* trigonal Te (P3121): DFT (r2SCAN) theoretical band-gap energy 0.34 eV; vs observed: band gap 0.33 eV (0 K)
* Pb4FeRuTa2O12 (I4/mmm): DFT (r2SCAN) theoretical band-gap energy 0.00 eV
* SiO2 (I-4), (110) surface, 18.8 Å film: PBE+D3(BJ) theoretical band-gap energy 3.76 eV; vs observed: bulk SiO2 (phase not stated): band gap 9.0 eV (300 K)
* (110)-oriented rock salt TiC surface (Fm-3m), slab thickness = 15.3 Å: WC theoretical band-gap energy 0.00 eV
* SrCd2P2, (0001) film, about 15 Å thick (on the ordered crystal's own axes): HSE06@PBE theoretical band-gap energy 1.38 eV
* ordered Ge0.75Si0.25 (R3m): GLLB-SC theoretical band-gap energy 0.45 eV
* RbBr (Pm-3m), (110) surface, 11.2 Å film: HSE06@PBE theoretical band-gap energy 4.93 eV; vs observed: bulk RbBr (rocksalt, Fm-3m): band gap 7.4 eV
* GeSe, ultrathin sheet: SCAN theoretical band-gap energy 0.99 eV
* FeB-type TiSi (Pnma), (001) surface, 10.0 Å film: DFT (LDA) theoretical band-gap energy 0.00 eV; vs observed: bulk TiSi (Pnma): band gap 0 eV (metallic, no gap)
* CsNa2BO3 (Pmmn): DFT-PBEsol theoretical band-gap energy 3.15 eV
* Cd3In (R-3m): DFT (r2SCAN) theoretical band-gap energy 0.00 eV
* TiO2 (Pnma), (001) surface, 18.1 Å film: DFT (r2SCAN) theoretical band-gap energy 3.09 eV; vs observed: bulk TiO2 (phase not stated): band gap 3.05 eV (above 800 K)
* HfSTe (P3m1), sheet, 1 layer: rev-vdW-DF2 (remark: doubtful: so small a gap may close between the k-points) theoretical band-gap energy 0.03 eV
* monoclinic KO3Cl (P21/m): DFT-PBEsol theoretical band-gap energy 5.38 eV; vs observed: band gap 8.0 eV (reflection and photoemission yield spectra)
* (11-20)-oriented wurtzite AlSb surface (P63mc), slab thickness = 10.9 Å: HSE06@PBE theoretical band-gap energy 1.69 eV; vs observed: bulk AlSb (phase not stated): band gap 1.6 eV (indirect, conduction minimum at X)
* InSbSTe2 (R3m), ultrathin sheet, 1-layer: PBE+D3(BJ) theoretical band-gap energy 0.42 eV
* (110)-oriented MnNiAl2 surface (P4/mmm), slab thickness = 4.0 Å: DFT-PBE theoretical band-gap energy 0.00 eV
* (11-20)-oriented ordered AlP0.5As0.5 surface (R3m), slab thickness = 3.9 Å: HSEsol theoretical band-gap energy 2.81 eV
* (10-10)-oriented WZ GaAs surface, slab thickness = 13.7 Å: RPBE+D3 theoretical band-gap energy 0.99 eV; vs observed: bulk GaAs (F-43m): band gap 1.4 eV (300 K)
* SnBiSbTe4 (R3m): HSE03 theoretical band-gap energy 0.38 eV
* ordered Hf0.5Zr0.5O2, (010)-oriented film, thickness: approx. 10 Å, indexing: ordered cell: HSE06@PBE theoretical band-gap energy 5.13 eV
* (100)-oriented IrPdGe surface (P4/nmm), slab thickness = 5.7 Å: DFT-PBEsol theoretical band-gap energy 0.00 eV
* ordered Ga0.5Al0.5N (Pmn21): HSE06@PBE theoretical band-gap energy 4.05 eV
* SrPd2Ge2 (I4/mmm): DFT-PBEsol theoretical band-gap energy 0.00 eV; vs observed: band gap 0 eV (ThCr2Si2 type, a metal, no gap)